Simulation summary

When ScAlO3 (R3c) is calculated with GGA-PBEsol (remark: doubtful), the electron band mass is 2.77 m₀.
When Cu2SnS3 (Cm) (-1% uniaxial strain along [100]) is calculated with r²SCAN, the cell length a is 6.597 angstrom, the b lattice parameter is 11.61 angstrom, the lattice constant c is 6.636 angstrom, the mass density is 4.728 g/cm³, the average nearest-neighbor distance is 2.302 angstrom and the smallest first-neighbour distance of sulfur is 2.242 angstrom. Experimentally, unstrained Cu2SnS3 (cubic, F-43m) has a density of 4.68 g/cm³ (directly measured).
When a sheet of Bi3SbTe6 (+0.8% biaxial strain in its plane) is calculated with r²SCAN, the CBM depth below vacuum is 4.48 eV.
When InGaZnO4 (R3m) is calculated with r2SCAN+rVV10, the electron band mass is 0.22 m₀. When InGaZnO4 (amorphous) is measured, the electron mass is 0.34 m_e.
When ordered Sn0.2Ge0.1Si0.7 (R3m) (-1.5% biaxial strain in the (0001) plane) is calculated with PET-OMAD-S (machine-learned potential), the strain energy per atom is 4.737 meV/atom and the ⟨σ_∥⟩ (tension positive) is -2.272 GPa.
When PbSi3C2Ge2 (Cmm2) (-1% uniaxial strain along [001]) is calculated with GGA-PBE, the density of states within about 0.2 eV of the Fermi energy is 0.320 states/eV per atom, the strain energy per atom is 0.535 meV/atom and the uniaxial tensile stress (negative in compression) is -0.847 GPa.
We ran GGA-PBEsol on Nd2NiO4 (Fmmm) (at 10 GPa) and found that its volume is 11.6 Å³ per atom. As measured, Nd2NiO4 (Cmce) at ambient pressure has a volume of 13.05 Å³/atom (diffraction).
When a sheet of InS (+0.8% uniaxial strain in its plane, at right angles to a shortest lattice vector) is calculated with r²SCAN, the electron band mass is 0.25 m₀.
We ran GGA-PBE on Y3Ni6Al2 (Im-3m) and found that its calculated band gap on the k-point mesh, which may exceed the true gap (0 if below 0.1 eV) is 0.00 eV.
We ran r²SCAN on CdHgZn3S5 (R3m) (+1.6% biaxial strain in the (0001) plane) and found that its cell length a is 3.995 angstrom, its lattice constant c is 48.50 angstrom, its mass density is 4.975 g/cm³, its average nearest-neighbor distance is 2.394 angstrom, its smallest first-neighbour distance of cadmium is 2.509 angstrom and its first-shell Cd bond distance (max.) is 2.525 angstrom.
We ran GGA-PBEsol on 2H-Ag and found that its lowest Γ-point phonon frequency excluding acoustic modes (imaginary reported as negative) is 71.32 cm-1.
We ran PW91 on K4BiPCl12 (R-3m) and found that its calculated E_g is 0.81 eV.
We ran GGA-PBEsol on MnFeNi6 (P4/mmm) (+1.2% biaxial strain in the (110) plane) and found that its calculated E_g is 0.00 eV.
We ran PBEsol+D3(BJ) on double perovskite Cs2AgInBr6 (Fm-3m) (at 6 GPa) (remark: without LO-TO splitting) and found that its highest optical phonon frequency at Γ is 249 cm-1.
When TiVO4 (I-4m2) is calculated with GGA-PBE, the density of states within about 0.2 eV of the Fermi energy is 0.503 states/eV per atom, the spin polarization around the Fermi energy is 94.69 % and the largest atomic spin magnetic moment is 1.068 μ_B.
We ran GGA-PBEsol on As2O5 (Fdd2) and found that its mass density is 3.525 g/cm³, its average nearest-neighbor distance is 1.683 angstrom, its cell length a is 8.615 angstrom, its b lattice parameter is 17.75 angstrom, its lattice constant c is 5.666 angstrom and its mean distance d_avg of the 4 nearest atoms from the As site is 1.733 angstrom. In the lab, As2O5 (amorphous) shows a density of 4.32 g/cm³ (298 K).